First-principles data

| formula | symmetry | system | functional | remark | result | measured |
|---|---|---|---|---|---|---|
| alpha-MnSe | Fm$\bar{3}$m, cubic | - | HSE06 | not the ground state | largest spin moment on one atom 4.702 μB | - |
| wolframite-type NiMoO$_4$ | - | under biaxial strain of +2% in the (010) plane, other dimensions fixed | r2SCAN+rVV10 | not the ground state | largest spin moment on one atom 1.688 μB | unstrained NiMoO4 (C2/m): ordered moment = 1.45 μB (for Ni, 1.5 K, neutron powder diffraction) |
| Ni$_2$SiO$_4$ spinel | - | +3% biaxial strain parallel to (111) | PBEsol | - | largest spin moment on one atom 1.582 μB; energy relative to the unstrained cell 16.70 meV/atom; mean in-plane stress, positive in tension 9.497 GPa | unstrained Ni2SiO4 (Pnma): ordered moment = 2.03 μB (for Ni, 2 K, neutron powder diffraction) |
| PuCl3 | P63/m | +1.5% biaxial strain in the (0001) plane | HSE06 | - | largest spin moment on one atom 4.777 μB | - |
| rhombohedral Ba$_2$FeLi | R3m, rhombohedral | - | LDA | - | largest spin moment on one atom 2.480 μB | - |
| tetragonal rutile VO$_2$ | - | at 10 GPa | HSE06 | - | largest spin moment on one atom 0.881 μB | - |
| trigonal VPt$_2$S$_5$Se | P3m1, trigonal | - | HSE06+SOC | - | largest spin moment on one atom 1.358 μB; largest orbital moment on one atom, in size 0.016 μB | - |
| orthorhombic CsCoS$_2$ | Immm, orthorhombic | uniaxially strained by -2.4% along [001] | HSE06 | - | largest spin moment on one atom 2.750 μB; energy relative to the unstrained cell 1.032 meV/atom; uniaxial stress, positive in tension -0.461 GPa | - |
| rhombohedral LiRuBi$_2$O$_6$ | R3, rhombohedral | - | HISS | not the ground state | largest spin moment on one atom 1.835 μB | - |
| hexagonal RbVCl$_3$ | P6$_3$/mmc, hexagonal | - | HSE06 | not the ground state | largest spin moment on one atom 2.638 μB | ordered moment = 2.31 μB (for V, neutron diffraction) |
| Cu2CoCrO4 | C2/m | +2.4% biaxial strain in the (001) plane | MGGAC | - | largest spin moment on one atom 2.824 μB | - |
| tetragonal NaPVO$_4$ | I$\bar{4}$, tetragonal | in the NaBVO$_4$ lattice | HSE06 | - | largest spin moment on one atom 2.605 μB | - |
| NiSiO3 | R-3 | -0.75% uniaxial strain along [0001] | PBEsol+U | - | largest spin moment on one atom 1.791 μB | - |
| monoclinic CoC$_2$N$_2$S$_2$ | C2/m, monoclinic | at 2 GPa | HSE06 | - | largest spin moment on one atom 2.559 μB | CoC2N2S2 (C2/m) at ambient pressure: ordered moment = 3.018 μB (for Co, 1.5 K, powder neutron diffraction) |
| tetragonal O | P4$_2$/mnm, tetragonal | - | LDA | - | largest spin moment on one atom 0.973 μB | - |
| monoclinic Mg$_2$V$_2$IBr$_7$ | Cm, monoclinic | - | HISS | not the ground state | largest spin moment on one atom 2.738 μB | - |
| rhombohedral CoSnF$_6$ | R$\bar{3}$, rhombohedral | - | PBEsol+SOC | - | largest spin moment on one atom 2.682 μB; largest orbital moment on one atom, in size 0.170 μB | - |
| trigonal Mg$_3$Mn$_3$Se$_4$Te$_2$ | P3m1, trigonal | under biaxial strain of +3% in the (0001) plane, other dimensions fixed | AM05+U | not the ground state | largest spin moment on one atom 4.602 μB | - |
| ScSbNi2O6 | R3 | -1% biaxial strain in the (11-20) plane | r2SCANh | not the ground state | largest spin moment on one atom 1.711 μB | unstrained ScSbNi2O6 (R3): ordered moment = 1.72 μB (for Ni, 4 K, neutron powder diffraction) |
| cubic SrPbFeTaO$_6$ | F$\bar{4}$3m, cubic | - | PBEsol+U | not the ground state | largest spin moment on one atom 4.396 μB | - |
| orthorhombic Ca$_2$VO$_3$ | Immm, orthorhombic | uniaxially strained by -1.6% along [010] | vdW-DF-cx | - | largest spin moment on one atom 2.471 μB | - |
| cubic Ba$_2$MnTeO$_6$ | Fm$\bar{3}$m, cubic | - | LDA+U | not the ground state | largest spin moment on one atom 4.474 μB | ordered moment = 4.34 μB (for Mn, 2.1 K, neutron powder diffraction) |
| trigonal Ca$_2$MnO$_3$ | P$\bar{3}$m1, trigonal | - | PBEsol+SOC | - | largest spin moment on one atom 4.430 μB; largest orbital moment on one atom, in size 0.001 μB | - |
| rhombohedral LaFeO3 | R-3c | at 7.5 GPa | HISS | - | largest spin moment on one atom 4.221 μB | LaFeO3 (orthorhombic perovskite, Pnma) at ambient pressure: ordered moment = 4.6 μB (for Fe) |
| tetragonal CoO | P4$_2$/mmc, tetragonal | - | PBEsol | doubtful | largest spin moment on one atom 0.412 μB | CoO (Fm-3m): ordered moment = 3.8 μB (for Co, bulk) |
| rhombohedral CaMnF$_6$ | R$\bar{3}$, rhombohedral | uniaxially strained by -1.5% along [0001] | r2SCAN | - | largest spin moment on one atom 2.569 μB; energy relative to the unstrained cell 0.350 meV/atom; uniaxial stress, positive in tension -0.385 GPa | - |
| GdAlO3 | R-3c | - | HSE06 | - | largest spin moment on one atom 6.940 μB | GdAlO3 (Pnma): ordered moment = 6.1 μB (for Gd, below 0.83 of the Néel temperature, neutron diffraction) |
| rhombohedral CdMn$_2$SnO$_6$ | R3, rhombohedral | - | LDA | - | largest spin moment on one atom 4.607 μB | - |
| monoclinic BaSr$_2$NiO$_4$ | C2/c, monoclinic | at 2.5 GPa | r2SCAN | - | largest spin moment on one atom 1.363 μB | - |
| M'-type GdTaO$_4$ | - | - | r2SCAN | - | largest spin moment on one atom 6.929 μB | - |
| AlNiF6 | R-3 | on the lattice of CrNiF6 | r2SCAN | doubtful: two programs disagree under PBEsol | largest spin moment on one atom 2.260 μB | - |
| trigonal SrMn$_2$Sb$_2$ | P$\bar{3}$m1, trigonal | +1% biaxial strain parallel to (0001) | HSE06 | not the ground state; doubtful: it relaxed to a cell whose proportions differ from the given one's by over 8% | largest spin moment on one atom 4.707 μB; energy relative to the unstrained cell 1.809 meV/atom; mean in-plane stress, positive in tension 0.950 GPa | - |